Computed values

With PBEsol, we obtain for lithium orthoantimonate (Li₃SbO₄) [No. 31] (under 3 GPa) a lattice constant a of 6.391 Å, a lattice constant b of 5.509 Å, a lattice constant c of 4.964 Å, a density of 3.926 g/cm³, a mean distance to the nearest neighbour of 1.903 Å and a mean distance from the Sb site to its 4 nearest neighbours of 1.895 Å.

Calculations on Li7Sn2 [Cmmm] with LDA+SOC yield a calculated band gap of 0.00 eV.

Calculations on Ge1 Sn1 [No. 12] with PBEsol yield a lowest optical phonon at the zone centre (negative if imaginary) of 41.73 cm⁻¹.

With HSE06, we obtain for Hf2 S8 Ti1 Zr1 [No. 111] (under 10 GPa) a calculated band gap of 1.37 eV.

With PBE, we obtain for Cd1 Mg1 Se2 [No. 38] (remark: doubtful: it includes the strain energy of another functional's geometry) an energy relative to the I-42d order of -1.300 meV/atom.

Calculations on wurtzite silicon carbide (wurtzite starting geometry) with rev-vdW-DF2 yield a density of 3.185 g/cm³, a mean distance to the nearest neighbour of 1.890 Å, a lattice constant a of 3.086 Å, a lattice constant c of 5.069 Å and a shortest distance from Si to another atom of 1.890 Å. When it is measured, the density is 3.2 g/cm³ (2H wurtzite, single crystal, X-ray density, X-ray diffraction) and a = 3.082, c = 5.039 Å (α, hexagonal).

Calculations on Ge1 Si3 W2 [No. 65] (under 5 GPa) with PBEsol yield a volume of 13.5 Å³ per atom.

Calculations on Ir1 La1 P1 [No. 109] ((110) in-plane biaxial strain of -2.25%) with PET-OMAD-S (machine-learned potential) yield a volume of 20.0 Å³ per atom.

With optB86b-vdW, we obtain for CaCo4O8 [R-3m] a largest spin moment on one atom of 0.445 μB.

Calculations on anatase-type zirconium dioxide [No. 141] ([001] axis strained uniaxially by -0.75%) with PBE0@PBE yield a calculated smallest direct gap of 6.823 eV. In experiments on unstrained ZrO2 (monoclinic, P21/c), the smallest direct gap is 5.3 eV (electron energy loss spectroscopy).

With PBEsol, we obtain for WMoN2 [Cc] (+1% biaxial strain in the (010) plane) a volume of 10.0 Å³ per atom.

Calculations on Br1 Cd1 Cs1 I2 [No. 25] with PBE+SOC yield a volume of 40.5 Å³ per atom.

Calculations on Bi2 Fe1 O6 Ru1 [No. 146] ((0001) in-plane biaxial strain of -1%) with PBEsol yield a lattice constant a of 5.562 Å, a lattice constant c of 13.56 Å, a density of 9.203 g/cm³, a mean distance to the nearest neighbour of 2.061 Å, a shortest distance from Ru to its first shell of neighbours of 2.014 Å and a longest distance from Ru to its first shell of neighbours of 2.021 Å.

Calculations on Al4 Ru1 [No. 12] (under 10 GPa) with PBE yield a volume of 14.1 Å³ per atom.

With LDA, we obtain for Al6 As3 P1 Sb2 [No. 25] a mean electron effective mass of 0.38 electron masses.

With PBEsol, we obtain for Al1 N2 Sc1 [No. 123] a formation energy of -1.54 eV per atom.

With r²SCAN, we obtain for In2 N7 Sc5 [No. 12] a calculated band gap of 1.08 eV.

With PBEsol, we obtain for a two-dimensional structure of Fe1 P1 Te3 (in-plane uniaxial ε = +4%, ⊥ shortest lattice translation, other dimensions kept constant) an ionization potential of 4.79 eV.

With PBEsol, we obtain for Co1 Fe2 Ni2 Pd3 [No. 47] a net magnetic moment of 1.25 μB per atom.

With PBEsol, we obtain for As3 P1 Pb6 [No. 166] a bulk modulus of 44 GPa.

With MACE-MPA-0 (machine-learned potential), we obtain for Al2 La1 O6 Sc1 [No. 123] a volume of 10.4 Å³ per atom.

Calculations on O8 Si3 Sn1 [No. 10] ((001) in-plane biaxial strain of -1.6%) with PBEsol yield a volume of 8.7 Å³ per atom.

With PBEsol, we obtain for ZrTaWN3 [P3m1] (at 20 GPa) a density of states within about 0.2 eV of the Fermi level of 0.400 states/eV per atom.

With PBEsol, we obtain for TaMo2CN2 [P-6m2] (on the lattice of TaNb2CN2) a mean distance to the nearest neighbour of 2.223 Å and a mean distance from the Mo site to its 6 nearest neighbours of 2.222 Å.

With PBE, we obtain for Ag3 Au1 Ga1 In3 [No. 38] a formation energy of -0.02 eV per atom.

Calculations on AlTa [P3m1] with r²SCAN yield a density of states within about 0.2 eV of the Fermi level of 0.656 states/eV per atom.

Calculations on half-Heusler ZrCoBi ([110] axis strained uniaxially by +1.5%) with LDA (remark: without LO-TO splitting) yield a highest zone-center phonon frequency of 230 cm⁻¹.

Calculations on a sheet of As2Sb2SeS3Te2 with HSE06 (remark: doubtful) yield an ionization potential of 6.27 eV.

With PBE, we obtain for thallium monoselenide (TlSe) [No. 221] a formation energy of -0.07 eV per atom. In experiments on TlSe (α, I4/mcm), the formation enthalpy is -61 kJ/mol (298.15 K, electrochemical cell).

With PBE, we obtain for Ni1 Pt1 [No. 166] a net magnetic moment of 0.46 μB per atom. Experimentally, Ni0.5Pt0.5 (alloy, Fm-3m) has a saturation moment per atom of 0.22 μB (average moment per atom).

With PBE, we obtain for Ge2 Ir3 Ni5 Si6 [No. 6] ((001) in-plane biaxial strain of +2%) a calculated band gap of 0.00 eV.

Calculations on B8 Fe1 Mg3 [No. 65] ((001) in-plane biaxial strain of +0.5%) with PBE yield a net magnetic moment of 0.12 μB per atom.